First-principles data

Q: What does MACE-MPA-0 (machine-learned potential) give for CuSbTe2 (space group R-3m)?
A: The atomic volume is 37 Å³/atom.

Task: estimate the DFT (PBEsol) result for YLuBiO2 (space group Cmmm) (1 + 1 superlattice).
Answer: atomic volume 19 Å³/atom

Q: What does EAM (force field) give for Mg2NiAl (space group P63/mmc)?
A: The atomic volume is 19 Å³/atom.

Task: estimate the DFT (PBEsol) result for PbSeS (space group P2/m) ((1+1) SL).
Answer: atomic volume 29 Å³/atom

Q: What does DFT (PBEsol) give for ordered Pd3Se0.5S0.5 (space group C2/m) ((2+2) SL)?
A: The atomic volume is 16 Å³/atom.

Q: What does r2SCAN+rVV10 give for TiMoS2Se2 (space group P3m1)?
A: The atomic volume is 20 Å³/atom.

Q: What does DFT (PBEsol) give for ordered Ta2.5Nb2.5Ru (space group P2/c) ((2+2) SL)?
A: The atomic volume is 17 Å³/atom.

Task: estimate the PET-OMat-S (machine-learned potential) result for TaCoMo (space group P-4m2) (2 + 2 superlattice).
Answer: atomic volume 15 Å³/atom

Task: estimate the r2SCAN meta-GGA result for ordered Al0.5In0.5Se (space group Pmmm) ((3+3) SL).
Answer: atomic volume 24 Å³/atom

Q: What does HISS give for Sc4Cu2ZnAl (space group R-3m)?
A: The atomic volume is 18 Å³/atom.

Task: estimate the DFT (PBEsol) result for Sc2C3N6 (space group C2/m).
Answer: atomic volume 11 Å³/atom

Q: What does DFT (PBEsol) give for Nb2Pd3Pt3 (space group Pmmm) ((1+1) SL)?
A: The atomic volume is 15 Å³/atom.

Task: estimate the HSE06 hybrid DFT result for fergusonite lutetium orthoniobate.
Answer: atomic volume 12 Å³/atom

Task: estimate the HSE06 hybrid DFT result for Sr4AgAuO4F2 (space group C2/m).
Answer: atomic volume 19 Å³/atom

Q: What does DFT (PBEsol) give for BeMgCdSSe2 (space group Pmm2) ((1+1) SL)?
A: The atomic volume is 22 Å³/atom.

Q: What does SevenNet-l3i5 (machine-learned potential) give for CrHfC2 (space group I41/amd)?
A: The atomic volume is 11 Å³/atom.

Q: What does SevenNet-l3i5 (machine-learned potential) give for Ba2ZrPbO6 (space group C2/m)?
A: The atomic volume is 16 Å³/atom.

Task: estimate the PET-OMat-S (machine-learned potential) result for Nd2InTl (space group P4/mmm).
Answer: atomic volume 29 Å³/atom

Q: What does PET-MAD-S 1.6 (machine-learned potential) give for PdSn4 (space group Ccce)?
A: The atomic volume is 24 Å³/atom.
In the lab, it shows a volume of 23.55 Å³/atom (diffraction).

Q: What does r2SCAN meta-GGA give for ordered Mg0.5Zn0.5O (space group P3m1) ((1+1) SL)?
A: The atomic volume is 12 Å³/atom.

Task: estimate the rSCAN result for BaPdRuGe2 (space group I-4m2).
Answer: atomic volume 22 Å³/atom

Q: What does r2SCAN meta-GGA give for orthorhombic nickel monogermanide (space group Pnma)?
A: The atomic volume is 13 Å³/atom.
When NiGe (Pnma) is measured, the volume is 13.40 Å³/atom (diffraction).

Task: estimate the TPSS result for NbNiPd (space group Pmmm) ((1+1) SL).
Answer: atomic volume 14 Å³/atom

Task: estimate the HSE06+D3 result for Al2SeSBrCl (space group Pm) (1 + 1 superlattice).
Answer: atomic volume 26 Å³/atom

Q: What does DFT (PBEsol) give for 2H-silver gallate?
A: The atomic volume is 12 Å³/atom.
Experiment gives AgGaO2 (Pna21) a volume of 13.59 Å³/atom (293 K, diffraction).

Task: estimate the MACE-MPA-0 (machine-learned potential) result for Zr8FeNiCo2 (space group P4212) ((2+2) SL).
Answer: atomic volume 19 Å³/atom

Q: What does DFT (PBEsol) give for ErPdAsP (space group P4/nmm)?
A: The atomic volume is 18 Å³/atom.

Q: What does DFT (PBEsol) give for BaHOBr (space group P63mc)?
A: The atomic volume is 23 Å³/atom.

Task: estimate the rSCAN result for chalcopyrite CuBSe2.
Answer: atomic volume 17 Å³/atom

Task: estimate the r2SCAN meta-GGA result for Pd2CuNiIn4Bi2 (space group P3m1) ((2+2) SL).
Answer: atomic volume 21 Å³/atom

Task: estimate the DFT (PBEsol) result for CrFeSiGe (space group P4/nmm) (1 + 1 superlattice).
Answer: atomic volume 12 Å³/atom

Q: What does r2SCAN meta-GGA give for Ti2W2Co2CuAg (space group Pm) ((2+2) SL)?
A: The atomic volume is 14 Å³/atom.